First-principles data

PBE predicts that AlIn2N3 in P-3m1 has a bulk modulus of 184 GPa.

PET-OMat-S (machine-learned potential) gives Li2NiCuO4 in I-4m2 a bulk modulus of 121 GPa.

PET-OMat-S (machine-learned potential) predicts that ZrVSiGe in Pmm2 has a bulk modulus of 118 GPa.

PBEsol predicts that AlTaC2 in P63mc has a bulk modulus of 165 GPa.

SevenNet-l3i5 (machine-learned potential) gives MgSnO3 in R32 a bulk modulus of 144 GPa.

PBE gives hcp Re in P63/mmc a bulk modulus of 374 GPa. Experiment gives it a bulk modulus of 372 GPa (hcp, earlier compression experiment).

PBE gives PbGe in F-43m (on the lattice of PbSn) a bulk modulus of 13 GPa.

PET-MAD-S 1.6 (machine-learned potential) gives HgSnBi2 in R3m a bulk modulus of 37 GPa.

optB88-vdW gives ordered ZnSe0.8Te0.2 in Imm2 a bulk modulus of 54 GPa.

MACE-MPA-0+D3(BJ) (machine-learned potential) gives ZrGeO4 in P4/nbm a bulk modulus of 227 GPa. In experiments on ZrGeO4 (I41/a), the bulk modulus is 238 GPa (high-pressure angle-dispersive powder X-ray diffraction).

PBE predicts that YScSn in I4/mmm has a bulk modulus of 64 GPa.

PBE predicts that TaMnCoAl in F-43m has a bulk modulus of 211 GPa.

PBE predicts that V in Im-3m has a bulk modulus of 182 GPa. As measured, it has a bulk modulus of 158 GPa.

MACE-MPA-0 (machine-learned potential) predicts that rutile NbO2 has a bulk modulus of 230 GPa. Experimentally, NbO2 (phase not stated) has a bulk modulus of 236 GPa (298 K, adiabatic).

PET-OMat-S (machine-learned potential) predicts that AgCo in P-6m2 has a bulk modulus of 125 GPa.

PET-OMat-S (machine-learned potential) predicts that Ag6InSn in P4/mmm has a bulk modulus of 74 GPa.